Computed values

crystal	symmetry	system	theory	remark	result	experiment
GaTaO4	Cmc21	-2% biaxial strain in the (010) plane	GGA-PBE	-	lattice parameter a 3.653 Å; lattice parameter b 16.46 Å; lattice constant c 5.068 Å; mass density 6.857 g/cc; mean distance to the closest neighbouring atom 1.901 Å; smallest first-neighbour distance of gallium 1.907 Å	-
Fe$_{2}$PdNi	#123	under biaxial strain of +3% in the (001) plane	GGA-PBEsol	-	lattice parameter a 3.723 Å; lattice constant c 3.567 Å; mass density 9.296 g/cc; mean distance to the closest neighbouring atom 2.578 Å; smallest first-neighbour distance of iron 2.578 Å; longest Fe–neighbour distance in the first coordination sphere 2.633 Å	-
L12 NbRu$_{3}$	#221	-	GGA-PBEsol	-	lattice parameter a 3.851 Å; mass density 11.52 g/cc; mean distance to the closest neighbouring atom 2.723 Å	-
Mn	#225	at 2 GPa	GGA-PBE	doubtful	lattice parameter a 3.500 Å; mass density 8.509 g/cc; mean distance to the closest neighbouring atom 2.475 Å; smallest first-neighbour distance of manganese 2.475 Å; longest Mn–neighbour distance in the first coordination sphere 2.475 Å; volume strain ε$_{V}$ -0.685 %	Mn (cubic) at ambient pressure: density 7.42 g/cm³ (298 K)
Mg4Zn3O7	R-3m	-	GGA-PBE	-	lattice parameter a 3.032 Å; lattice constant c 52.00 Å; mass density 4.879 g/cc; mean distance to the closest neighbouring atom 2.138 Å	-
KScO$_{2}$	#166	-	LDA	-	lattice parameter a 3.169 Å; lattice constant c 17.94 Å; mass density 3.704 g/cc; mean distance to the closest neighbouring atom 2.254 Å	a = 3.22, c = 18.3 Å (α-NaFeO2 type, powder), density 3.46 g/cm³ (α-NaFeO2 type, powder)
Th3B2C3	P2/m	-2% uniaxial strain along [001]	r²SCAN	-	lattice parameter a 3.762 Å; lattice parameter b 3.803 Å; lattice constant c 9.063 Å; mass density 9.784 g/cc; mean distance to the closest neighbouring atom 2.051 Å; smallest first-neighbour distance of thorium 2.459 Å	Th3B2C3 (P2/m): a = 3.703 Å (single crystal, single-crystal X-ray diffraction, on the paper's own axes); unstrained Th3B2C3 (P2/m): density 9.94 g/cm³ (from unit cell)
SrSc2HfO6	Imm2	+1.5% biaxial strain in the (001) plane	GGA-PBEsol	-	lattice parameter a 5.839 Å; lattice parameter b 8.051 Å; lattice constant c 5.417 Å; mass density 5.895 g/cc; mean distance to the closest neighbouring atom 2.067 Å; smallest first-neighbour distance of hafnium 1.999 Å	-